{"formula": "Mg2PbPBr3", "sg": "P4/mmm", "xc": "LDA", "lattice parameter a [Å]": 5.613, "lattice parameter c [Å]": 5.641, "density [g/cc]": 4.920, "⟨d_NN⟩ [Å]": 2.806}
{"formula": "IrCo2", "sg": "#164", "case": "-0.8% biaxial strain parallel to (0001)", "xc": "PBEsol", "net spin moment [μB/atom]": 1.1}
{"formula": "CdSbSnBr", "sg": "Pmmn", "case": "-1.5% uniaxial strain along [010]", "xc": "PBEsol", "N(E) within ~0.2 eV of E_F [states/eV per atom]": 0.274, "E_strain [meV/atom]": 0.440, "uniaxial stress σ (positive in tension) [GPa]": -0.357}
{"formula": "FePt3", "sg": "P4/mmm", "case": "+0.75% biaxial strain in the (001) plane", "xc": "CHGNet 0.3.0 (machine-learned potential)", "volume [Å^3/atom]": 15, "measured": "unstrained FePt3 (Pm-3m): volume 14.42 Å³/atom (diffraction)"}